SG4 gives rhombohedral BrCuO2Sr2 (R-3m) a computed direct gap E_g,dir of 2.549 eV.

r2SCAN meta-GGA predicts that the monoclinic AlAuS2(010) surface (P2/c) (7.1 Å thick layer) has a computed direct gap E_g,dir of 2.057 eV.

HSE06 hybrid DFT gives the tetragonal Al2BaTe4(100) surface (P4/nbm) (12.7 Å thick layer) a computed direct gap E_g,dir of 2.677 eV.

HISS predicts that the monoclinic Ga2SeTe2(010) surface (Cc) (14.0 Å thick layer) has a computed direct gap E_g,dir of 1.702 eV. Experiment gives bulk Ga2SeTe2 (defect zincblende with ordered vacancy planes, F-43m) a band gap of 1.22 eV (optical transmission and reflectance).

HSE06 hybrid DFT predicts that the orthorhombic CuFrO2(100) surface (Cmcm) (8.2 Å thick layer) has a computed direct gap E_g,dir of 3.064 eV.

DFT (PBEsol) predicts that the tetragonal Al4GaSb5(100) surface (I-4m2) (4.4 Å thick layer) has a computed direct gap E_g,dir of 1.170 eV. In the lab, Al0.8Ga0.2Sb (alloy, F-43m) shows a band gap of 1.49 eV (300 K, cast ingot, p-type 8.6e17 to 2.8e18 cm-3, optical).

r2SCAN+rVV10 gives orthorhombic MoSTe (Imm2) a computed direct gap E_g,dir of 1.210 eV.

r2SCAN meta-GGA predicts that tetragonal SiTe4Tl2Zn (I-42m) has a computed direct gap E_g,dir of 0.874 eV.